At the r2SCAN level, Ca4GaSnN2 (space group Amm2) shows a plasma frequency of 3.33 eV, a rms Fermi velocity of 6.40 ×10⁵ m/s, a resistivity times mean free path of 32.1 ×10⁻¹⁶ Ω m², a lowest plasma frequency of 0.34 eV, a highest plasma frequency of 5.25 eV and a resistivity times mean free path along best axis of 14.1 ×10⁻¹⁶ Ω m². According to r2SCAN, orthorhombic Zn13Fe3 (space group Amm2, no. 38) has a net moment of 0.0 μB/atom. According to r2SCAN, monoclinic Zn2La3Ge4 (space group C2/m, no. 12) has a field gradient Vzz (Zn) of 1.55 ×10²¹ V/m², a field gradient's asymmetry (Zn) of 0.63, a quadrupole coupling size (Zn) of 4.56 MHz and a highest NQR line (Zn) of 1.28 MHz. According to r2SCAN+rVV10, orthorhombic RbSb (space group P212121, no. 19) has a mean Bader basin volume (Rb) of 31.9 Å³ and a mean Bader basin volume (Sb) of 51.5 Å³. At the r2SCAN+rVV10 level, hexagonal LaHICl (space group P63mc, no. 186) shows an electron density of states mass of 4.1 m_e, an effective density of conduction states at 300 K of 2.1e+20 per cm³, a distance to the next conduction band of 0.00 eV, a hole mass of 1.9 m_e, a hole density of states mass of 5.4 m_e and an effective density of valence states at 300 K of 3.2e+20 per cm³. At the r2SCAN level, trigonal Mo2TbRbO8 (space group P-3m1, no. 164) (remark: 4f levels left out) shows a calculated least direct gap of 4.52 eV. At the r2SCAN level, monoclinic CoCa2Ge2 (space group C2/m, no. 12) shows a largest spin moment within a sphere of 1.54 μB. According to r2SCAN, tetragonal Ca4Ba3 (space group I4/mmm, no. 139) has a net moment of 0.0 μB/atom. According to r2SCAN+rVV10, orthorhombic SnCs2Sb2 (space group Ibam, no. 72) has a mean electron mass of 1.20 m_e. According to HSE06, orthorhombic AuScGe (space group Pnma, no. 62) has a calculated band gap with spin-orbit coupling of 0.00 eV. According to r2SCAN, Sr2IrSn2 (space group C2/m) has an interband ε2 (0.5 eV) of 49, an interband ε2 (0.75 eV) of 25, an interband ε2 (1 eV) of 14, an interband ε2 (1.25 eV) of 15, an interband ε2 (1.5 eV) of 12 and an interband ε2 (2 eV) of 13. At the r2SCAN level, La4C7 (space group P21/c) shows an electrons per atom (filled shells, La 5d) of 1.7, a band centre from the valence band top (filled shells, La 5d) of -2.58 eV, an electrons per atom (filled shells, La 4f) of 0.2, a band centre from the valence band top (filled shells, La 4f) of -1.50 eV, an electrons per atom (filled shells, C 2p) of 3.2 and a band centre from the valence band top (filled shells, C 2p) of -3.76 eV. According to r2SCAN, rhombohedral TcSnF6 (space group R-3, no. 148) has a calculated least direct gap of 2.48 eV and a calculated band gap with spin-orbit coupling of 2.42 eV. According to r2SCAN, triclinic EuAgRb2F6 (space group P-1, no. 2) has a site moments (Ag) of -0.06 μB and a site moments (Eu) of 5.95 μB. When C5H6AgClN2O4 (P-1) is measured, the volume is 11.17 Å³/atom (113 K, diffraction). According to r2SCAN+rVV10, C5H6AgClN2O4 (space group P-1) has a volume of 11 Å³/atom. According to r2SCAN, Zr6Zn5Sn (space group Immm) has a states at the Fermi level per eV per atom of its element (Zr 4d) of 1.17, a states at the Fermi level per eV per atom of its element (Zn 3d) of 0.012, a states at the Fermi level per eV per atom of its element (Sn 5s) of 0.016 and a states at the Fermi level per eV per atom of its element (Sn 5p) of 0.24.